At the SevenNet-0 (machine-learned potential) level, LiSbSe₂ (R-3m) shows a stiffness matrix element C44 of 16.55 GPa, an isotropic Poisson ratio (VRH) of 0.307, a longitudinal wave speed c_L in a polycrystal of 3.460 km/s, a transverse wave speed c_T in a polycrystalline solid of 1.827 km/s and a Debye characteristic temperature from elastic data of 212.0 K.

At the LDA level, potassium tetrafluoroscandate (I-4m2) (remark: doubtful; without LO-TO splitting) shows a highest Γ-point phonon frequency of 599 cm-1.

At the PET-OMat-S (machine-learned potential) level, the Ir-Al compound IrAl₃ (C2/m) shows a formation energy from the elements of -0.49 eV atom⁻¹.

According to rev-vdW-DF2, Ge2SSe (P21/m) (+1.2% biaxial strain in the (001) plane) has a hole effective mass (harmonic mean over directions) of 0.629 m₀, an E_strain of 1.684 meV per atom and a mean in-plane stress σ_∥ (positive = tensile) of 1.081 GPa.

At the PBEsol level, low cristobalite (silicon dioxide) (+2% uniaxial strain along [001]) (remark: doubtful) shows an average volume per atom of 15.3 A^3/atom. Measurements on unstrained SiO2 (P41212) find a volume of 14.40 Å³/atom (338 K, diffraction).

According to r2SCAN, potassium sodium aluminum telluride (KNaAl₂Te₄) (I422) (-1.5% uniaxial strain along [001]) (remark: without LO-TO splitting) has a highest Γ-point phonon frequency of 348 cm-1.

According to PBE0, 3C-SiC (F-43m) (+1.5% biaxial strain in the (001) plane, other dimensions held) has a calculated band gap of 2.83 eV. Measurements on unstrained SiC (3C, F-43m) find a band gap of 2.2 eV (298 K).

At the PBE level, the Pd-Au-Sn compound PdAuSn₂ (P-3m1) shows a DOS near E_F (about ±0.2 eV) of 0.387 states/eV per atom and a mean Fermi speed of 8.809 10⁵ m/s.

At the PET-OMat-S (machine-learned potential) level, cobalt nickel boride (CoNi₂B₃) (C2/m) shows a formation energy from the elements of -0.27 eV atom⁻¹.

At the HSE06@PBE level, Ge₂N₂O (Cmc2₁) (-3.6% biaxial strain in the (100) plane, other dimensions held) shows a calculated band gap of 4.25 eV.

According to PET-OMAD-S (machine-learned potential), barium strontium hafnium oxide (BaSrHf₂O₆) (P4/mmm) (-1.5% biaxial strain in the (001) plane) has an E_strain of 7.918 meV per atom and a mean in-plane stress σ_∥ (positive = tensile) of -6.231 GPa.

According to optB88-vdW, rock-salt hafnium monocarbide (Fm-3m) has a compression modulus of 244 GPa. In the lab, it shows a bulk modulus of 241 GPa (298 K).